Computed values

crystal	space group	system	method	remark	result	experiment
orthorhombic Fr2Se2S	Cmc21	-	PBEsol	-	heat of formation -0.75 eV atom⁻¹	-
orthorhombic PdAu5	Cmmm	-	EAM (force field)	-	volume per atom 16.6 Å³/atom	-
cubic AlSe (aluminum monoselenide)	Fm-3m	-	HSE06	-	DOS within ~0.4 eV of E_F 0.345 states/eV per atom; maximum zone-centre vibrational frequency of the computational cell 156.0 cm^-1	-
NiCo2Pt	P4/mmm	-	HISS	-	calculated E_g 0.00 eV	-
monoclinic In4Se5S	Cm	under uniaxial strain of -1.2% in the [010] direction	r2SCANh	-	calculated E_g 1.45 eV	-
monoclinic MgCuInTe3	Cm	-	HISS	-	volume per atom 31.3 Å³/atom	-
zircon-type LuPO4	I41/amd	+3% uniaxial strain along [001]	sX-LDA	-	calculated minimum direct band gap 7.556 eV	unstrained LuPO4 (I41/amd): band gap 8.27 eV (approximate value)
rhombohedral In3Ga2As2Bi3	R3m	-	HSE06	-	heat of formation -0.15 eV atom⁻¹	-
monoclinic RbTaSI4	C2	-	DD-RSH-CAM	-	calculated E_g 2.59 eV	-
Li5CuO2Te	P4/mmm	-	PET-MAD-S 1.6 (machine-learned potential)	-	Hill shear modulus 21.82 GPa; VRH-averaged elastic modulus E 56.46 GPa; c11 81.34 GPa; c12 17.80 GPa; c13 35.66 GPa; c33 69.60 GPa	-
Ca3ZnO4	Pm	-	r²SCAN	-	heat of formation -2.70 eV atom⁻¹	-
tetragonal WCo2GeSi2	P4mm	-	LDA	-	DOS within ~0.2 eV of E_F 0.620 states/eV per atom	-
AlB2-type niobium diboride	P6/mmm	(10-10) biaxial strain, ε = -1.6%	r²SCAN	-	frequency of the lowest Γ-point optical mode (negative values denote imaginary frequencies) 426.7 cm^-1	-
tetragonal Ti8Fe2ZnCd	I4/mmm	under uniaxial strain of +0.75% in the [001] direction	r²SCAN	-	average transverse strain -0.240 %	-
rhombohedral Ga3AlBSb5	R3m	-	vdW-DF3-opt1	doubtful: it includes the strain energy of another functional's geometry	heat of formation 0.05 eV atom⁻¹	-
CsK3H3Br	Pmmm	-	r²SCAN	doubtful	hole eff. mass (directional harmonic avg.) 2.317 m_e	-
rhombohedral Cu6SnWSe7S	R3m	-	PET-MAD-S 1.6 (machine-learned potential)	-	heat of formation -0.38 eV atom⁻¹	-
rutile germanium dioxide	-	shear strain of +3% between the [001] and [110] directions	r2SCAN+D3(BJ)	without LO-TO splitting	ω_max(Γ) 865 cm^-1	unstrained GeO2 (rutile-type, P42/mnm): highest zone-centre phonon 873 cm⁻¹ (300 K, micro-Raman spectroscopy)
cubic FeNi7	Fm-3m	-	SevenNet-0 (machine-learned potential)	-	volume per atom 10.8 Å³/atom	-
Ba2CaSiO5	P-42m	-	rigid-ion Morse (force field)	doubtful: the cell and its end members may not have kept one structure	mixing energy relative to Ba3SiO5 and Ca3SiO5 in the P-43m structure 58.40 meV/atom	-
GaAl2B2N5	Imm2	-	r²SCAN	-	average electron effective mass 0.42 m_e	-
trigonal CaInAlF6	P312	-	PET-MAD-S 1.6 (machine-learned potential)	-	volume per atom 16.8 Å³/atom	-
cubic Rb2KIrBr6	Fm-3m	-	PET-OMAD-S (machine-learned potential)	-	heat of formation -1.24 eV atom⁻¹	-
SrGaScS4	P4/nbm	-	PBEsol	-	heat of formation -1.47 eV atom⁻¹	-